Simulation summary

MgZn2Se3 (Cc) was studied in HSE06, where its net spin moment equals 0.0 μ_B/atom. Within r²SCAN, the (0 0 1) surface plane of Rb5YO4 (Pmmn) is found to have a surface energy γ of 0.3 J/m². RhHf7Ti16O48 (P1) was studied in r²SCAN, where its theoretical energy gap equals 0.6 eV. GaAlAsP (R3m) was studied in derived from a search for surface states (r²SCAN) (remark: may differ on a face or cut of like energy), where its surface-to-bulk band gap ratio (semilocal DFT) equals 81 %. Within DD-r²SCANH with spin-orbit coupling, BaGe(PO4)2 (P-3) is found to have a DD-r²SCANH Eg(min. direct) − Eg(fundamental) of 0.37 eV. Within r²SCAN, KAg7Cd4Ge4S16 (P1) is found to have a theoretical energy gap of 1.1 eV. Within r²SCAN, Ni15Si24Bi (P3m1) is found to have a net spin moment of 0.0 μ_B/atom. Within r²SCAN+rVV10, Ti3Se4 (P6_3/m) is found to have a theoretical density of 5.11 g/cm3, an energy relative to competing phases of -16 meV per atom, a cohesive energy Ec of 5.02 eV atom⁻¹ and a D(EF) of 0.29 per eV per atom. Within r²SCAN, the (10-14) surface plane of CaZn(CO3)2 (R-3) is found to have a surface energy γ of 0.5 J/m². Within r²SCAN, Ti3SnO7 (P21/m) is found to have a formation energy from the elements of -2.9 eV atom⁻¹. Na3HoI6 (C2) was studied in HSE06 (remark: 4f levels left out), where its theoretical Eg^dir equals 4.41 eV. Within r²SCAN, the (2 0 1) surface plane of TaNb3C4 (Cmmm) is found to have an Ead (intact H2O, r2SCAN) of -0.61 eV. ErFe2Co3 (P6/mmm) was studied in r²SCAN, from the Fermi surface, where its average plasma frequency equals 4.36 eV. Within r²SCAN, Pd6Te (R-3m) is found to have an average volume per atom of 16 A^3/atom. Within r²SCAN, Cu5As2 (Ibam) is found to have an average volume per atom of 13 A^3/atom. Experimentally, it has a volume of 13.57 Å³/atom (diffraction). Within the study of a defect (r²SCAN, against HSE06's band edges), Ca_Al in Al2CS (I-42d) is found to have a defect formation enthalpy at mid-gap EF under the growth conditions most favourable to the defect of 4.36 eV. Ag3Sb4Te8 (P2/m) was studied in r²SCAN+rVV10, where its net spin moment equals 0.0 μ_B/atom. Within RPBE, the (1 1 1) surface plane of V6Ni16Si7 G-phase is found to have a RPBE-calculated hydrogen adsorption energy ΔE_H* of -0.81 eV, a RPBE-calculated nitrogen adsorption energy ΔE_N* of -2.40 eV and a hydrogen adsorption energy minus nitrogen adsorption energy calculated with the RPBE functional of 1.59 eV. Sc4O4S3 (Amm2) was studied in r²SCAN+rVV10, where its net spin moment equals 0.0 μ_B/atom. Within the study of a defect (r²SCAN, against HSE06's band edges), Pd_i in Ir3Si5 (P2_1/c) is found to have a defect formation enthalpy at mid-gap EF under the growth conditions most favourable to the defect of 1.18 eV and an energy to form the interstitial from its elemental reservoir at a mid-gap Fermi level of 0.34 eV. Within r²SCAN, the (1 0 0) surface plane of Ra3Nb4O13 (C2/c) is found to have an E_vac − E_CBM (semilocal DFT) of 1.48 eV and an ionization potential (semilocal DFT) of 6.05 eV. CaV3O6 (P2_1/c) was studied in r²SCAN+U, where its modulus of rigidity equals 84 GPa and its E equals 217 GPa. Within r²SCAN, Al_i in Hf5Si4 (P4_12_12) (remark: with one Si atom pushed out of its site, with the framework broken) is found to have an Eb of one added Al atom of -2.83 eV. Within r²SCAN, F_i in MnFeCo6 (Amm2) is found to have an Eb of one added F atom of -0.58 eV, a partial atomic volume of a single added F atom of 14.0 Å^3 and a change in total magnetic moment of the cell on adding one F atom of 0.76 Bohr magnetons.